Simulation summary

According to DFT (PBEsol), Zn6Se5Te [P-3m1, no. 164] has a DOS within ~0.4 eV of E_F of 0.209 states/eV per atom.
According to DFT (LDA), Cd5Al2 [C2/c, no. 15] (remark: doubtful) has a DOS within ~0.4 eV of E_F of 0.361 states/eV per atom.
At the LAK level, ordered Ta0.25Nb0.75W0.5Mo1.5 [Immm, no. 71] (external pressure of 12 GPa) shows a DOS within ~0.4 eV of E_F of 0.453 states/eV per atom.
According to r²SCAN+D3(BJ), ordered Ge0.25Sn0.75S1.5Te0.5 [P3m1, no. 156] (sheared by +2.25% between the [11-20] and [1-100] axes) (remark: doubtful: the average over energy may be far from the value at the Fermi level itself, and can even change the other way) has a DOS within ~0.4 eV of E_F of 0.236 states/eV per atom.
According to DFT (r2SCAN), Cr2Se3 [P-31c, no. 163] has a DOS within ~0.4 eV of E_F of 0.161 states/eV per atom, a spin polarisation in the vicinity of the Fermi level of 89.21 % and a maximum local spin moment of 3.245 μB. Experiment gives Cr2Se3 (R-3) an ordered moment of 2.6 μB (for Cr, 6.5 K, quoted from the magnetic structure study of Adachi et al.).
At the rev-vdW-DF2 level, Pt3PdTe8 [R-3m, no. 166] shows a DOS within ~0.4 eV of E_F of 0.414 states/eV per atom.
At the DFT (r2SCAN) level, Co6Ni2SiGe3 [P3m1] shows a DOS within ~0.4 eV of E_F of 0.828 states/eV per atom, a spin polarisation in the vicinity of the Fermi level of -39.39 % and a maximum local spin moment of 1.503 μB.
At the hybrid DFT (HSE06) level, ordered Mg1.5Zn0.5Hf2Co3 [Pm, no. 6] shows a DOS within ~0.4 eV of E_F of 0.565 states/eV per atom.